{"compound": "orthorhombic Rh₅PtGa₆", "space_group": "Immm, #71", "method": "r²SCAN", "volume per atom [A^3/atom]": 13.8}
{"compound": "Na2PuBr6", "space_group": "Pnnm", "method": "r2SCAN+rVV10", "volume per atom [A^3/atom]": 31.9}
{"compound": "monoclinic Sn₄As₆P", "space_group": "Cc, #9", "method": "r2SCAN+rVV10", "volume per atom [A^3/atom]": 26.2}
{"compound": "orthorhombic Ba₂Mg₅Ga₃", "space_group": "Ibam, #72", "method": "r²SCAN", "volume per atom [A^3/atom]": 27.4}
{"compound": "monoclinic ReH₂Br₆", "space_group": "P2₁/c, #14", "method": "r2SCAN+rVV10", "volume per atom [A^3/atom]": 24.4}
{"compound": "orthorhombic RbCu₄Br₇", "space_group": "Pmn2₁, #31", "method": "r2SCAN+rVV10", "volume per atom [A^3/atom]": 26.8}
{"compound": "tetragonal La₆YMg", "space_group": "P4/mmm, #123", "method": "r²SCAN", "volume per atom [A^3/atom]": 36.0}
{"compound": "CaCO₃-IIIb", "method": "r²SCAN", "volume per atom [A^3/atom]": 11.7, "experiment": "CaCO3 (R-3c): volume = 12.14 Å³/atom (diffraction)"}
{"compound": "hexagonal AcIr₃Ge₂", "space_group": "P6/mmm, #191", "method": "r²SCAN", "volume per atom [A^3/atom]": 18.2}
{"compound": "orthorhombic Ba₃MnN₄", "space_group": "Pbca, #61", "method": "r²SCAN", "volume per atom [A^3/atom]": 19.6}
{"compound": "monoclinic K₂PmDySe₄", "space_group": "P2/m, #10", "method": "r2SCAN+rVV10", "volume per atom [A^3/atom]": 29.2}
{"compound": "trigonal ordered Mg₀.₅Hg₀.₅Te", "space_group": "P3m1, #156", "method": "r2SCAN+rVV10", "volume per atom [A^3/atom]": 34.1}
{"compound": "Li4NiPtO6", "space_group": "C2", "method": "r2SCAN+U", "volume per atom [A^3/atom]": 8.6}
{"compound": "monoclinic Na₂CuPdBr₆", "space_group": "P2₁/c, #14", "method": "r2SCAN+U+rVV10", "volume per atom [A^3/atom]": 24.1}
{"compound": "orthorhombic SrCuScTeS₂", "space_group": "Cmcm, #63", "method": "r²SCAN", "volume per atom [A^3/atom]": 24.0}
{"compound": "orthorhombic Cs₂NaGeAs₂", "space_group": "Ibam, #72", "method": "r2SCAN+rVV10", "volume per atom [A^3/atom]": 31.4}